| Crystal | Symmetry | System | Theory | Remark | K0 [GPa] | experimental value |
|---|---|---|---|---|---|---|
| Mg2CdZnO4 | Pm | - | PBE | - | 110 | - |
| BaWO3 | Pm-3m | - | r2SCAN | - | 206 | - |
| RuCo3Si8 | Cmmm | - | MACE-MPA-0 (machine-learned potential) | - | 173 | - |
| Zn2HgS2Te | P3m1 | - | Stillinger-Weber (force field) | - | 93 | - |
| zinc silicon nitride (ZnSiN2) | R3m | - | PET-MAD-S 1.6 (machine-learned potential) | - | 186 | - |
| Li2MgPb | Fm-3m | lattice parameters set to Li2CdPb values | PBEsol | - | 33 | - |
| RuMoN2 | P-3m1 | - | PBEsol | - | 365 | - |
| SiSe2 | P3221 | - | LDA | - | 32 | - |
| In2Al2SbAs3 | R3m | - | PET-OMat-S (machine-learned potential) | - | 51 | - |
| WZ gallium monoarsenide | - | - | PBE+D4 | - | 70 | GaAs (F-43m): bulk modulus 75.3 GPa (298 K, adiabatic) |
| TiMoGe2Si2 | C2 | - | PET-OMAD-S (machine-learned potential) | - | 153 | - |
| HgZnSeTe | R3m | - | Stillinger-Weber (force field) | - | 55 | - |
| Hg2Mg2SeSTe2 | Pmm2 | - | PET-OMAD-S (machine-learned potential) | - | 43 | - |
| CaMg2Sb2 | P-3m1 | - | PBE+D3(BJ) | - | 45 | - |
| SnGeSeTe | P4/mmm | - | PET-OMat-S (machine-learned potential) | - | 46 | - |
| CrVPt2Cd2 | R3m | - | PET-OMat-S (machine-learned potential) | not the ground state | 104 | - |
| delta-tungsten mononitride | P-6m2 | - | PET-OMAD-S (machine-learned potential) | - | 361 | bulk modulus 342 GPa (powder, hydrostatic volume compression) |
| Fe4Co4CN | P4/mmm | - | MACE-MPA-0 (machine-learned potential) | - | 207 | - |
| NaAgBr2 | P4/mmm | - | PET-MAD-S 1.6 (machine-learned potential) | - | 35 | - |
| Ga2AlN3 | I-4m2 | - | PET-MAD-S 1.6 (machine-learned potential) | - | 196 | - |
| GeSi7 | Amm2 | - | PBEsol | - | 91 | - |
| LiInOTe | Pmm2 | - | PBE | - | 35 | - |
| HfZr4N5 | I4/m | - | PET-OMat-S (machine-learned potential) | - | 240 | - |
| Cd6S3Se2Te | P4/mmm | - | PET-MAD-S 1.6 (machine-learned potential) | - | 67 | - |
| MgHgTe2 | P3m1 | - | r²SCAN+D4 | - | 40 | - |
| MnFePt6 | P4/mmm | - | SevenNet-l3i5 (machine-learned potential) | - | 219 | - |
| YGaO3 | P3m1 | - | MACE-MPA-0+D3(BJ) (machine-learned potential) | - | 97 | - |
| MgSc2Si2O8 | P-3c1 | - | MACE-MPA-0 (machine-learned potential) | - | 96 | - |
| FeRu | Pm-3m | - | MACE-MPA-0 (machine-learned potential) | - | 211 | - |
| LiYZnP2 | Pmmm | - | PET-OMAD-S (machine-learned potential) | - | 80 | - |
| WRu3 | Pmmm | - | LDA | - | 362 | - |
| Sc3GaC | Pm-3m | - | PET-MAD-S 1.6 (machine-learned potential) | - | 109 | - |